{"compound": "TaFePb2O6", "space_group": "P4/mmm, no. 123", "system": "-3.6% biaxial strain parallel to (110)", "method": "r²SCAN", "remark": "not the ground state", "ε⊥ (normal to the (110) plane) [%]": 2.994}
{"compound": "Ru4K2As3P", "space_group": "Amm2, no. 38", "method": "PBEsol", "atomic volume [Å3/atom]": 20}
{"compound": "In7P4As3", "space_group": "R3m, no. 160", "system": "29% unlike-species pairs, R3m ordering", "method": "SevenNet-l3i5 (machine-learned potential)", "single-crystal elastic constant C44 [GPa]": 24.74, "Hill-averaged Poisson ratio": 0.279, "hardness (Vickers, empirical estimate) [GPa]": 4.153, "vL (polycrystal) [km/s]": 4.271, "speed of sound (shear waves, polycrystal) [km/s]": 2.364, "Debye temperature from elastic constants [K]": 258.9}
{"compound": "Co3Zn2Ge", "space_group": "P-3m1", "method": "LDA", "density of states within about 0.2 eV of the Fermi energy [states/eV per atom]": 0.423}
{"compound": "PbSiO4", "space_group": "F-43m", "system": "on the lattice of SnSiO4", "method": "HSE06", "computed minimum direct band gap [eV]": 3.943}
{"compound": "Pt2Pd8MgInGe2", "space_group": "I4/mmm", "system": "+3.6% biaxial strain in the (001) plane, other dimensions held", "method": "SevenNet-l3i5 (machine-learned potential)", "strain energy [meV/atom]": 36.57, "mean in-plane stress (negative in compression) [GPa]": 9.008}
{"compound": "NaAlSiS4", "space_group": "I-4", "method": "HSE06", "E_form [eV/atom]": -1.1}
{"compound": "Al8Mo4U", "space_group": "I4/mmm, no. 139", "method": "PBEsol", "computed energy band gap [eV]": 0.0}
{"compound": "CuCl2", "system": "sheet, +2.4% uniaxial strain in its plane, at right angles to a shortest lattice vector, other dimensions held", "method": "r²SCAN", "computed energy band gap [eV]": 0.8}
{"compound": "CdTeMoO6", "space_group": "P21212, no. 18", "system": "at the lattice parameters of CoTeMoO6", "experiment": "unstrained CdTeMoO6 (tetragonal, P-421m): band gap 3.59 eV", "method": "evGW@r²SCAN", "computed minimum direct band gap [eV]": 5.139}
{"compound": "O", "space_group": "P41212, no. 92", "system": "4 GPa", "method": "HSE06+D3(BJ)", "computed energy band gap [eV]": 2.8}
{"compound": "NbTiAs", "space_group": "P4/nmm, no. 129", "system": "at the lattice parameters of TiNbSb", "method": "AM05", "computed energy band gap [eV]": 0.0}
{"compound": "Cu9NiPt2", "space_group": "Cmmm, no. 65", "system": "+3% biaxial strain parallel to (001)", "method": "r²SCAN", "a [Å]": 5.312, "lattice constant b [Å]": 15.94, "c-axis lattice parameter [Å]": 3.460, "calculated density [g/cm³]": 11.57, "average nearest-neighbor distance ⟨dNN⟩ [Å]": 2.531, "minimum first-shell distance around Cu [Å]": 2.491}
{"compound": "Ga3B5N5P3", "space_group": "P3m1, no. 156", "method": "LDA", "density of states within about 0.4 eV of the Fermi energy [states/eV per atom]": 0.279}
{"compound": "Zn2Cd6Se5Te3", "space_group": "P3m1, no. 156", "method": "r²SCAN", "atomic volume [Å3/atom]": 30}
{"compound": "SnZrLaKO6", "space_group": "P-421m, no. 113", "method": "MACE-MPA-0+D3(BJ) (machine-learned potential)", "E_form [eV/atom]": -2.9}
{"compound": "AuGaSe2", "space_group": "P42/m", "method": "PBEsol", "E_form [eV/atom]": -0.3}
{"compound": "Na2Sb2SeS3", "space_group": "R-3m, no. 166", "method": "r²SCAN", "remark": "doubtful: the cell's symmetry or starting geometry may have kept it from a lower structure", "ΔE relative to the Pm configuration [meV/atom]": 6.826}
{"compound": "Ir5Co", "space_group": "Cmmm", "method": "SevenNet-0 (machine-learned potential)", "E_form [eV/atom]": 0.0}
{"compound": "PtNb", "space_group": "P2/m, no. 10", "system": "at the lattice parameters of NbRh", "method": "BEEF-vdW", "density of states within about 0.2 eV of the Fermi energy [states/eV per atom]": 0.655}
{"compound": "coesite (SiO2)", "space_group": "C2/c", "experiment": "volume 12.71 Å³/atom (diffraction)", "method": "non-SCC DFTB (tight binding)", "atomic volume [Å3/atom]": 11}
{"compound": "MAX-phase GaTa2C", "system": "under uniaxial strain of +1.5% in the [1-100] direction", "method": "MACE-MPA-0 (machine-learned potential)", "atomic volume [Å3/atom]": 15}
{"compound": "Co4MoTi3", "space_group": "R-3m, no. 166", "method": "PET-OMat-S (machine-learned potential)", "lowest zone-center optical phonon frequency (negative if imaginary) [cm⁻¹]": 124.3}
{"compound": "Al3GaMg2O8", "space_group": "R3m, no. 160", "system": "-1.2% biaxial strain parallel to (10-10)", "method": "evGW0@r²SCAN", "computed energy band gap [eV]": 7.0}
{"compound": "Ni3RuY4", "space_group": "I4/mmm, no. 139", "system": "50% unlike-species pairs, I4/mmm ordering", "method": "r²SCAN+rVV10", "computed energy band gap [eV]": 0.0}
{"compound": "C2Cl2FNS", "space_group": "P212121, no. 19", "system": "+3.6% biaxial strain parallel to (001)", "method": "HSE06+D3", "computed energy band gap [eV]": 5.2}
{"compound": "Cu3Au-type Ni3Sn", "experiment": "a = 3.734 Å (single crystal, single-crystal X-ray diffraction)", "method": "PBEsol", "a [Å]": 3.678, "calculated density [g/cm³]": 9.842, "average nearest-neighbor distance ⟨dNN⟩ [Å]": 2.600}
{"compound": "Pb2Cd2SeTe3", "space_group": "Amm2, no. 38", "method": "r²SCAN+rVV10", "absorption edge at α = 10 μm⁻¹ [eV]": 1.940, "reflectivity R(λ = 589 nm) [%]": 34.35, "refractive index at 589 nm": 3.634, "extinction coefficient k at 589 nm": 0.817, "refractive index at 193 nm": 1.163, "extinction coefficient k at 193 nm": 1.664}
{"compound": "Rh7Sn3", "space_group": "C2/m", "system": "-1.5% uniaxial strain along [010]", "method": "r²SCAN", "a [Å]": 14.35, "lattice constant b [Å]": 3.986, "c-axis lattice parameter [Å]": 5.606, "calculated density [g/cm³]": 11.57, "average nearest-neighbor distance ⟨dNN⟩ [Å]": 2.703, "minimum first-shell distance around Sn [Å]": 2.644}
{"compound": "CuCoO4", "space_group": "I41md, no. 109", "method": "PET-OMat-S (machine-learned potential)", "remark": "without LO-TO splitting", "ω_max(Γ) [cm⁻¹]": 645}
{"compound": "C5H5NS3", "space_group": "P-1, no. 2", "method": "LDA", "hole effective mass (harmonic mean over directions) [mₑ]": 3.556}
{"compound": "Sc2STe2", "space_group": "Cm, no. 8", "method": "MACE-MPA-0+D3(BJ) (machine-learned potential)", "bulk modulus B0 [GPa]": 27}